First-principles data

Calculations on breathing pyrochlore CuGaCr4S8 with GGA-PBE yield a largest local spin magnetic moment μ_spin of 2.669 μB. Measurements on it find an ordered moment of 2.47 μB (for Cr, 2 K, powder neutron diffraction).

Calculations on a 2D slab of Bi5SbSeTe8 (uniaxial strain ε_xx = +0.75%, x ∥ shortest lattice vector) with GGA-PBEsol yield a transverse in-plane strain ε_trans of -0.192 %.

With HSE06@PBE, we obtain for a sheet of GeBi2Te4 (-1.6% uniaxial strain in its plane, at right angles to a shortest lattice vector) an electron affinity of 3.99 eV.

With HSE06@PBE, we obtain for Mg4Bi2BrCl in P2/m (remark: doubtful: the cells may differ in a second way, such as a distortion that only some of them made, so their differences needn't come from the stated change) a calculated bandgap of 1.24 eV.

With GGA-PBEsol, we obtain for GaSbP6 in #160 (+2% isotropic strain within the (0001) plane) a unit-cell parameter a of 7.413 Å, a unit cell dimension c of 9.599 Å, a crystallographic density D_x of 4.115 g/cm^3, an average nearest-neighbor distance of 2.336 Å, a smallest first-neighbour distance of antimony of 2.630 Å and a longest Sb–neighbour distance in the first coordination sphere of 2.796 Å.

Calculations on ordered InP0.5Sb0.5 in #115 (P-4m2 chemical order, 50% hetero-pairs) with HSE06+D3(BJ) (remark: doubtful: it includes the strain energy of another functional's geometry) yield a ΔE vs. Pmm2 order of -0.119 meV atom⁻¹.

Calculations on PbSbS2Br in C2/m (+1% uniaxial strain along [100]) with GGA-PBEsol yield a V/N of 27.7 Å³/atom.

With GGA-PBEsol, we obtain for RuRhNiAl3 in #99 a density of states within about 0.2 eV of the Fermi energy of 0.281 states/eV per atom, a direction-averaged Drude plasma frequency of 4.381 eV, a basal-plane Drude plasma energy ħω_p of 4.618 eV, a product of resistivity and electron mean free path, averaged over directions of 16.30 10⁻¹⁶ Ω m², a resistivity–mean free path product in the basal plane of 13.81 10⁻¹⁶ Ω m² and a product of resistivity and electron mean free path along the c direction of 25.50 10⁻¹⁶ Ω m².

With GGA-PBEsol, we obtain for AsNbO4 in #2 (remark: without LO-TO splitting) a highest Γ-point phonon frequency of 904 cm^-1.

Calculations on Y2CoAl6Si4 in R-3m with GGA-PBE yield a largest local spin magnetic moment μ_spin of 0.000 μB.

Calculations on vacancy-ordered double perovskite Rb2MoCl6 with GGA-PBE yield a density of states within about 0.2 eV of the Fermi energy of 0.690 states/eV per atom, a spin polarization near the Fermi level of 100 % and a largest local spin magnetic moment μ_spin of 1.609 μB.

Calculations on YSc2InN4 in I-4m2 with GGA-PBE (remark: doubtful: it includes the strain energy of another functional's geometry) yield a ΔH_f of -1.30 eV per atom.

With r²SCAN, we obtain for K2B2VO6 in #166 a total magnetic moment per atom of 0.09 μB per atom.

With GGA-PBEsol, we obtain for B2 ZnAu a V/N of 15.4 Å³/atom. Experiment gives it a volume of 15.48 Å³/atom (diffraction).

With GGA-PBEsol, we obtain for Al3As2Sb in #156 a directional harmonic mean hole mass ⟨1/m_h*⟩⁻¹ of 0.270 m_e, a G_VRH of 33.62 GPa, a Young's modulus (Voigt–Reuss–Hill average) of 85.89 GPa, an elastic tensor component C11 of 113.2 GPa and an elastic tensor component C12 of 43.71 GPa.

With MACE-MPA-0+D3(BJ) (machine-learned potential), we obtain for Y2MgZrO6 in #14 (remark: without LO-TO splitting) a highest Γ-point phonon frequency of 691 cm^-1.

Calculations on Si2N2O in #36 (at a pressure of 10 GPa) with GGA-PBE yield a static dielectric constant κ of 6.2. Experiment gives Si2N2O (orthorhombic, Cmc21) at ambient pressure a static permittivity of 6.1 (ceramic, sintered with Li2O additive).

Calculations on Cs4K2Fe2O5 in #136 with r²SCAN yield a largest local spin magnetic moment μ_spin of 3.510 μB.

Calculations on Ge2N2O in #36 with GGA-PBE yield a G_VRH of 59.78 GPa and a Young's modulus (Voigt–Reuss–Hill average) of 143.5 GPa.

With PBE+rVV10L, we obtain for lonsdaleite Ge (-1% isotropic strain within the (0001) plane) (remark: without LO-TO splitting) a highest Γ-point phonon frequency of 288 cm^-1. Experiment gives unstrained Ge (4-layer polytype, P63/mmc) a highest zone-centre phonon of 299 cm⁻¹ (powder, Raman).

With AM05, we obtain for NbO2 in C2/m (-1.2% biaxial strain in the (100) plane) a density of states within about 0.4 eV of the Fermi energy of 0.288 states/eV per atom.

Calculations on Rb2MnNiF6 in #160 with PBE+U yield a V/N of 16.2 Å³/atom.

Calculations on a 2D slab of MoSeTe (biaxial in-plane strain ε = +2.4%) with r²SCAN (remark: doubtful) yield an electron affinity of 4.71 eV.

With GGA-PBE, we obtain for Cu3Au-type Mg3In a density of states within about 0.2 eV of the Fermi energy of 0.408 states/eV per atom, an average v_F of 10.46 10⁵ m/s, a G_VRH of 18.81 GPa, a Young's modulus (Voigt–Reuss–Hill average) of 48.72 GPa, an elastic tensor component C11 of 63.82 GPa and an elastic tensor component C12 of 27.40 GPa.

With PBE+U, we obtain for Cs3KV2F12 in #115 a largest local spin magnetic moment μ_spin of 0.980 μB.

With GGA-PBE, we obtain for Cu3Au-type Nb3Si (remark: doubtful: the cell is unstable against strain in DFT) an elastic tensor component C11 of 114.0 GPa, an elastic tensor component C12 of 210.2 GPa and an elastic tensor component C44 of 71.39 GPa.

Calculations on rocksalt CaS in #225 (+1.5% isotropic strain within the (001) plane) with PET-MAD-S 1.6 (machine-learned potential) yield a V/N of 23.8 Å³/atom. As measured, unstrained CaS (Fm-3m) has a volume of 23.03 Å³/atom (diffraction).

Calculations on Ta2O5 in Cmmm (+2.4% uniaxial strain along [010], other dimensions held) with GGA-PBEsol yield an average nearest-neighbor distance of 1.952 Å, a smallest first-neighbour distance of oxygen of 1.931 Å and a longest O–neighbour distance in the first coordination sphere of 2.248 Å.

Calculations on CuCl in #216 (keeping the CuBr lattice) with GFN1-xTB (tight binding) yield a bulk modulus K of 28 GPa. In the lab, unstrained CuCl (sphalerite, F-43m) shows a bulk modulus of 39.3 GPa.

Calculations on Sr2LaNbO6 in #25 (+3% isotropic strain within the (001) plane) with PET-OMat-S (machine-learned potential) yield a V/N of 18.4 Å³/atom.

Calculations on Sr2HfTiN4 in #12 with revPBE yield a ΔH_f of -1.36 eV per atom.

With PET-OMat-S (machine-learned potential), we obtain for IrRu3 in #221 a V/N of 14.0 Å³/atom.